WO3 (Pm-3m): calculated and measured properties

Lattice constant a
- calculated, PBEsol: 3.808 Å
- calculated, LDA: 3.791 Å
- calculated, r²SCAN: 3.808 Å
- calculated, HSE06: 3.782 Å
- calculated, PBE: 3.827 Å
- lab: 3.772 Å (powder)

Formation energy
- calculated, revPBE: -2.087 eV/atom
- calculated, LAK: -2.368 eV/atom
- calculated, PBEsol: -2.177 eV/atom
- calculated, TPSS: -2.053 eV/atom
- calculated, WC: -2.19 eV/atom
- calculated, r²SCAN: -2.268 eV/atom
- calculated, LDA: -2.518 eV/atom
- calculated, r2SCAN+U: -2.162 eV/atom
- calculated, PBE: -2.133 eV/atom
- lab: -843 kJ/mol, or -2.18 eV/atom (formation enthalpy, ReO3 type)